We ran HSE06 hybrid DFT on MgV2O6 in C2/m and found that its average volume per atom is 13.3 A^3/atom. As measured, MgV2O6 (C2/m) has a volume of 11.28 Å³/atom (diffraction).
We ran r2SCAN meta-GGA on rhombohedral HgCd3STe3 in No. 160 (remark: doubtful: the gap is so narrow that the bands may be inverted) and found that its average electron effective mass is 0.04 m0.
We ran HSE06 hybrid DFT on orthorhombic Al4PAs3 in No. 25 (-4.5% uniaxial strain parallel to [001]) and found that its computed minimum vertical band gap is 1.725 eV.
When TiCo2Al2 in I4/mmm (at 4 GPa) is calculated with r2SCAN meta-GGA (remark: doubtful; without LO-TO splitting), the highest phonon wavenumber at q = 0 (without LO–TO splitting) is 343 cm^-1.
When tetragonal Ni2RuSi3 in No. 123 is calculated with DFT (PBEsol), the elastic constant C33 is 342.7 GPa, the elastic constant C44 is 64.39 GPa, the Poisson's ratio (Hill) is 0.371, the speed of sound (longitudinal, polycrystalline) is 6.459 km s⁻¹, the S-wave velocity of the polycrystalline material is 2.928 km s⁻¹ and the Θ_D (elastic) is 435.9 K.
When FrKBrCl in P2/m is calculated with r2SCAN meta-GGA, the density is 3.839 g/cc, the ⟨d_NN⟩ is 3.363 angstrom, the a is 8.357 angstrom, the length of lattice vector b is 4.820 angstrom, the lattice constant c is 8.571 angstrom and the β (conventional cell) is 108.9 °.
We ran HSE06 hybrid DFT on tetragonal W2CaSrO8 in No. 82 (remark: doubtful: it includes the strain energy of another functional's geometry) and found that its energy of mixing ΔE_mix (reference states: SrWO4 and CaWO4, both in space group I41/a) is 7.761 meV atom⁻¹.
When orthorhombic AuPdCa in No. 74 is calculated with r2SCAN+rVV10+SOC, the average volume per atom is 19.5 A^3/atom.